formula; symmetry; theory; remark; computed band gap [eV]; observed
GdBiTe3; R3m; DFT-HSE06; -; 1.49; -
LaCu3S3; P-31m; DFT-HSE06; -; 2.24; -
SrNi2Al5; Immm; DFT-r2SCAN; -; 0.00; -
Ag2HgGeTe3S; Cm; r²SCANh; -; 0.76; -
W3Se5S; C2/m; r²SCAN+rVV10; -; 1.05; -
AlPSe2S2; P222; DFT-HSE06; -; 2.50; -
Hg3Pb4; Cm; DFT-r2SCAN; -; 0.00; -
CuIn2AsS2; Cm; DD-r²SCANH with spin-orbit coupling; -; 0.77; -
LiTaO2; P6_3/mmc; an optimally tuned hybrid with spin-orbit coupling; -; 2.57; -
Rb2AgTbCl6; Fm-3m; DFT-HSE06; 4f levels left out; 5.07; -
PtTe2; P-3m1; DFT-r2SCAN; -; 0.00; PtTe2 (1T monolayer, P-3m1): band gap = 0.51 eV (monolayer, film, scanning tunneling spectroscopy)
Zr6PtSb2; P-62m; DFT-r2SCAN; -; 0.00; -
SrReN3; P2_1/c; G0W0 with spin-orbit coupling; -; 2.64; -
Sn3GeO8; P3221; DFT-HSE06; -; 3.76; -
Li2SnSe3; Cc; DFT-r2SCAN; -; 1.85; -
K3BiO3; P213; DFT-HSE06; -; 4.54; -
delafossite CuFeO2; R-3m; r²SCANh; -; 1.57; band gap = 1.5 eV (delafossite, indirect, approximate)
Li2Ti4O9; C2/m; r²SCANh; -; 4.55; -
LiNb2O5; P1; DFT-HSE06; -; 1.35; -
MgHgTe2; R3m; an optimally tuned hybrid with spin-orbit coupling; -; 1.12; -
YSc3O6; Ia-3; DFT-HSE06; -; 5.41; -
Y2O2(O2); C2/m; r²SCAN+rVV10; -; 4.27; -
Pt3Pb2Te2; Pmmn; DFT-r2SCAN; -; 0.00; -
MgBe2P2; P-3m1; DFT-HSE06; -; 1.28; -